According to DFT (PBEsol), Hf2Nb2CrN5 (I4/mmm) (+2.4% isotropic strain within the (001) plane) has a total magnetic moment per atom of 0.20 μ_B/atom.
According to MACE-MPA-0 (machine-learned potential), GdAg3B (Pm-3m) has a Hill shear modulus of 23.31 GPa, an E_VRH of 63.43 GPa, an elastic constant C11 of 135.4 GPa, an elastic constant C12 of 45.81 GPa, an elastic constant C44 of 14.58 GPa and a Poisson's ratio (Voigt–Reuss–Hill average) of 0.360.
According to DFT (PBE), Li2NiZrO4 (C2/m) (under uniaxial strain of -2.4% in the [010] direction) has an a of 10.07 angstrom, a lattice parameter b of 3.064 angstrom, a c lattice constant of 5.215 angstrom, a density of 4.761 g/cm³, a mean nearest-neighbour distance of 2.064 angstrom and a shortest Ni nearest-neighbour distance of 2.114 angstrom.
According to r2SCAN meta-GGA, CdSiN2 (R3m) (+0.5% isotropic strain within the (0001) plane) has a V/N of 12.3 A^3/atom.
According to HSE06 hybrid DFT, BeLa2Sb2Te (P-6m2) has a theoretical Eg^dir of 1.588 eV.
According to DFT-LDA, SnZrO3 (Pm-3m) has a ΔEf of -2.67 eV per atom.
According to MACE-MPA-0 (machine-learned potential), a sheet of GeS (-2% biaxial strain in its plane) (remark: without LO-TO splitting) has a highest Γ-point phonon frequency of 300 cm^-1.
At the HSE06+D3(BJ)-ATM level, CuGaSeTe (I2_12_12_1) shows a theoretical band gap of 1.26 eV. When CuGaSeTe (I-42d) is measured, the band gap is 1.4 eV (film, optical transmittance and reflectance).
According to DFT (PBE), BaMgOSe (Pm) (remark: doubtful: the result may have an error that comes from the set-up or the analysis) has a mean distance between the Mg site and its first-shell neighbors of 2.181 angstrom.
According to EAM (force field), Co5Pd (P-3m1) has a bulk modulus B0 of 183 GPa.
According to r²SCAN+D3(BJ)-ATM, ZrSnHf2Si4O16 (Immm) (-3.6% biaxial strain in the (001) plane, other dimensions held) has an effective mass of electrons of 0.80 m₀.
According to DFT (PBEsol), SiGe (P3m1) has a V/N of 21.5 A^3/atom.